{"formula": "Bi12PbO20", "sg": "I23, no. 197", "xc": "hybrid DFT (HSE06)", "volume [Å³ per atom]": 17, "measured": "volume = 16.52 Å³/atom (293 K, diffraction)"}
{"formula": "Sn2Cu3Si3P6", "sg": "I-43m, no. 217", "xc": "DFT (PBEsol)", "volume [Å³ per atom]": 17}
{"formula": "MoSmO3", "sg": "Pnma, no. 62", "xc": "DFT (r2SCAN)", "formation energy [eV per atom]": -2.8}
{"formula": "In2BiTe4", "sg": "R-3m, no. 166", "xc": "optB86b-vdW", "formation energy [eV per atom]": -0.2}
{"formula": "AlSbO4", "sg": "P-421m, no. 113", "xc": "an independent-particle absorption spectrum (r²SCAN, shifted to G0W0's gap)", "theoretical height of the onset of absorption above the band gap [eV]": 2.12, "birefringence at 589 nm": 0.074, "refractive index at 589 nm": 1.85}
{"formula": "TlAgTe", "sg": "Pnma", "case": "(012) surface", "xc": "r²SCAN+rVV10", "remark": "perhaps lowered by a distortion", "surface energy [J/m²]": 0.5}
{"formula": "SnIn4ZnN6", "sg": "P21, no. 4", "xc": "r²SCAN+rVV10", "bulk modulus [GPa]": 147}
{"formula": "Pd3BaSb5", "sg": "P6/mmm, no. 191", "xc": "DFT (r2SCAN)", "bulk modulus [GPa]": 43}